Simulation summary

## Ca$_3$MnReO$_7$ (#107)
PBEsol results
remark: doubtful
net magnetic moment μ: 0.25 μ_B/atom

## Fe2AsSb (Amm2)
r2SCAN results
net magnetic moment μ: 0.97 μ_B/atom

## CuIn$_2$O$_4$ (#227)
HSEsol results
net magnetic moment μ: 0.14 μ_B/atom

## MnTe (#194), at 4 GPa
HSEsol results
net magnetic moment μ: 0.00 μ_B/atom

## VNbO$_4$ (#119), -0.5% biaxial strain in the (001) plane
PBE results
net magnetic moment μ: 0.31 μ_B/atom

## S4 V1 W1 (P6̄m2)
PBE results
net magnetic moment μ: 0.13 μ_B/atom

## Pb$_2$FeNbO$_6$ (#123), on the lattice of Ba2FeNbO6
r2SCAN results
net magnetic moment μ: 0.48 μ_B/atom

## RbNaVO$_3$ (#63)
r2SCAN results
net magnetic moment μ: 0.17 μ_B/atom

## VSnTe$_4$ (#156), spins ferromagnetic
PBE+D3(BJ) results
net magnetic moment μ: 0.25 μ_B/atom

## FePtPdNi (#65)
revPBE results
net magnetic moment μ: 1.07 μ_B/atom

## Sr2NiIn2O6 (Cmce)
r2SCAN results
net magnetic moment μ: 0.14 μ_B/atom

## Fe$_6$PtNi (#123), -1.5% uniaxial strain along [100], other dimensions held
PBE results
net magnetic moment μ: 2.16 μ_B/atom

## GdRu$_2$Ge$_2$ (#139), -1% biaxial strain in the (001) plane
r2SCAN+rVV10 results
net magnetic moment μ: 1.44 μ_B/atom
expt.: unstrained GdRu2Ge2 (I4/mmm): saturation moment per atom 1.4 μB (in a saturating field, 2 K, vibrating-sample magnetometry)

## VCrCl$_6$, two-dimensional structure, +1% uniaxial strain in its plane, at right angles to a shortest lattice vector
HSE06 results
net magnetic moment μ: 0.62 μ_B/atom

## WTiV2O8 (P2/m)
PBE results
net magnetic moment μ: 0.28 μ_B/atom

## Eu$_5$NiSn$_3$ (#193)
PBE+U results
net magnetic moment μ: 3.92 μ_B/atom

## Ni$_2$Cu$_3$ (#166), +3% uniaxial strain along [0001], other dimensions held
PBEsol results
remark: doubtful
net magnetic moment μ: 0.05 μ_B/atom

## MnN2O6 (Pa-3)
PBE results
net magnetic moment μ: 0.56 μ_B/atom

## Ag4PdCoSn2 (Pm)
PBEsol results
net magnetic moment μ: 0.14 μ_B/atom

## L12 Ni$_3$Al
r2SCAN results
net magnetic moment μ: 0.22 μ_B/atom
expt.: saturation moment per atom 0.0563 μB (magnetization measurement)

## MgCo$_4$Ge$_6$ (#121)
PBE results
net magnetic moment μ: 0.00 μ_B/atom

## MnFe$_2$Ni$_9$ (#123), -0.5% biaxial strain in the (001) plane
WC results
net magnetic moment μ: 1.20 μ_B/atom

## K$_2$VF$_6$ (#63)
PBE+U results
net magnetic moment μ: 0.11 μ_B/atom

## LaY$_3$Mn$_4$Si$_4$ (#99)
PBE results
net magnetic moment μ: 0.00 μ_B/atom